Calculated properties

According to r²SCAN+rVV10, the (110) surface of TiRhCoZn in F-43m (10.4 Å film) has a work function of 4.6 eV. At the HSEsol+SOC level, a free-standing 2D crystal of tantalum diselenide (TaSe$_2$) in Cmce (2-layer stack) shows a work function of 5.6 eV. In experiments on TaSe2 (P63/mmc), the work function is 5.5 eV (film, 4 layers, in-situ ultraviolet photoemission).